ordered NiGe0.5Si0.5 (010) (Pmc2_1, #26), 11.3 Å film by PBEsol => surface energy 2.26 J/m²
MgCd2SeTe2 (010) (Cm, #8), 9.0 Å film by r2SCAN => ionization potential 5.92 eV
scheelite-type YAsO4 (I41/a), (001) surface, 11.1 Å film by PBEsol => surface energy 0.84 J/m²
Ti2GaAs3 (P-6m2, #187), point defect Cd_{Ga}, 1 in 4 by PBE => substitution energy -0.18 eV
Ga3PAsSb (11-20) (P3m1, #156), 8.0 Å film by LDA => ionization potential 5.05 eV
ordered SrZr0.5Ti0.5O3 (I4/m, #87), point defect Ba_{Sr}, 1 in 6 by AM05 (remark: doubtful: it includes the strain energy of another functional's geometry) => substitution energy 0.14 eV
LiBiCl2Br2 (Cmmm, #65) by r2SCAN+rVV10 => volume 28.3 Å³ per atom
InGaSc2O6 (Cm) by PBE => mean electron mass 0.45 electron masses
ZnO (F-43m), (110) surface, 11.3 Å film by LDA => ionization potential 6.29 eV [measured: ZnO (P63mc): ionisation energy = 7.92 eV]
HfZrTi2Si4Ge4 (P2) by MS2 => density of states within about 0.4 eV of the Fermi level 0.341 states/eV per atom
chalcopyrite LiInTe2 (I-42d), neutral Te vacancy, 32-atom cell by PBE => mean outward shift of the defect site's first shell of neighbours 0.026 Å, largest shift of a host atom 0.755 Å
BaSb2O6 (barium metaantimonate) (P-31m, #162), (11-20) facet, 10.8 Å film by r2SCAN => surface energy 1.16 J/m²
Ag2CuSn (100) (Pmn2_1, #31), 6.9 Å film by PBEsol => work function 4.56 eV
Zn4TeSe2S (P-42m) by PBEsol+D3(BJ) => volume 22.1 Å³ per atom
LaSe (lanthanum monoselenide) (Immm, #71) by PET-OMAD-S (machine-learned potential) => volume 27.3 Å³ per atom [measured: LaSe (Fm-3m): volume = 27.60 Å³/atom (diffraction)]
ordered Mg0.5Zn0.5O (P-6m2, #187), neutral point defect F_{i}, 32-atom cell, from the pure elements by RPBE (remark: doubtful: it includes the strain energy of another functional's geometry) => defect formation energy 0.07 eV
In3P2Sb (P3m1, #156), point defect Te_{P} (site 1 of 2), 1 in 8 by MACE-MPA-0+D3(BJ) (machine-learned potential) => substitution energy 0.06 eV
pyrite-type nickel disulphide, point defect Se_{S}, 12.5% Se by PBEsol => density of states within about 0.4 eV of the Fermi level 0.707 states/eV per atom
layered lithium cobalt dioxide by SCAN => calculated widest gap near the Fermi level 2.409 eV, calculated gap between filled and empty levels 2.409 eV
ordered NbW0.5Mo0.5S4 (Pmm2, #25), point defect Se_{S} (next to 1 Nb and 2 W), 1 in 16 by PBE+D3(BJ) => density of states within about 0.4 eV of the Fermi level 0.436 states/eV per atom
wurtzite GaP (P63mc), neutral P vacancy, 36-atom cell, Ga-rich by LDA (remark: doubtful: it includes the strain energy of another functional's geometry) => defect formation energy 2.92 eV
Cu (copper) (Fm-3m, #225) by PET-OMAD-S (machine-learned potential) => volume 11.3 Å³ per atom [measured: volume = 11.79 Å³/atom (293 K, diffraction)]
ZrTiNb2N4 (C2/m), (010) surface, 7.8 Å film by rev-vdW-DF2 => density of states within about 0.2 eV of the Fermi level 0.583 states/eV per atom
ordered In0.5Al0.5N, (010) surface slab, about 12 Å thick (on the ordered crystal's own axes), with Y for the outermost In by HSE06@PBE => calculated smallest direct gap 1.930 eV